First-principles data

Compound & Space group & Case & Functional & Remark & Result & experiment \\
\hline
Ag$_{2}$InGaSe$_{2}$Te$_{2}$ & C2 & - & B3PW91 & - & calculated band gap 1.40 eV & - \\
Cs$_{2}$SbOCl$_{5}$ & I4mm & - & PBEsol & - & V/N 29.4 A^3/atom & - \\
Ca3AsF3 & P21/m & - & r2SCAN & - & formation energy per atom -3.07 eV per atom & - \\
InAl$_{3}$N$_{3}$P & Pm & - & PET-OMAD-S (machine-learned potential) & - & Debye temperature (elastic) 541.8 K & - \\
In$_{4}$SbN$_{3}$ & P$\bar{4}$3m & - & HSE06 & doubtful: it includes the strain energy of another functional's geometry & formation energy per atom 0.34 eV per atom & - \\
monoclinic WO3 & P21/c & +3% uniaxial strain along [010] & PBEsol & doubtful: the cells may differ in a second way, such as a distortion that only some of them made, so their differences needn't come from the stated change & lowest ω$_{opt}$(Γ) (< 0 if imaginary) -31.66 cm⁻¹ & - \\
V2Ag5Au3 & Amm2 & - & SevenNet-0 (machine-learned potential) & doubtful: it relaxed to a cell whose proportions differ from the given one's by over 8% & formation energy per atom 0.11 eV per atom & - \\
Ti$_{2}$S & P6$_{3}$/mmc & - & PET-OMAD-S (machine-learned potential) & - & V/N 15.5 A^3/atom & Ti2S (Pnnm): volume = 14.72 Å³/atom (diffraction) \\
SnSi$_{3}$ & Pmmn & ε$_{biax}$ = -1.5% in the (010) plane & OFR2 & - & V/N 22.6 A^3/atom & - \\
CaLa$_{2}$Cu & R$\bar{3}$m & - & PET-OMat-S (machine-learned potential) & without LO-TO splitting & highest Γ-point phonon frequency 129 cm⁻¹ & - \\
SrCaBiSbO$_{6}$ & R3 & - & G0W0+BSE & - & exciton binding energy (lowest direct state) 0.460 eV; lowest bright exciton energy 3.725 eV; BSE refractive index at 589 nm 2.263 & - \\
zinc-blende BeS & F$\bar{4}$3m & ε$_{biax}$ = +0.75% in the (110) plane & HSE06 & - & calculated band gap 4.12 eV & unstrained BeS (F-43m): band gap = 5.5 eV \\
Sc$_{3}$Au$_{2}$Rh & P4/mmm & - & r2SCAN & - & crystallographic density D$_{x}$ 9.483 g/cm³; mean nearest-neighbor separation 2.865 angstrom; a 3.304 angstrom; c-axis lattice parameter 10.13 angstrom; mean distance d$_{avg}$ of the 8 nearest atoms from the Rh site 2.819 angstrom & - \\
ST12 Ge & - & ε$_{biax}$ = +3% in the (001) plane & PBEsol & - & total energy per atom referenced to zero strain 16.67 meV/atom; average of the two in-plane principal stresses (tension taken as positive) 4.129 GPa & - \\
Hg$_{6}$S$_{5}$Se & Pmm2 & - & r2SCAN & - & formation energy per atom -0.23 eV per atom & - \\
Cs$_{2}$Sb$_{2}$STe$_{2}$Se & P1 & - & r2SCAN & - & hole effective mass (harmonic mean over directions) 1.427 m_0 & - \\